Simulation summary

Tm₂S₃ (space group Pnma, orthorhombic) | r2SCAN | volume 21 Å³ per atom [experiment: Tm2S3 (R-3c): volume 24.11 Å³/atom (diffraction)]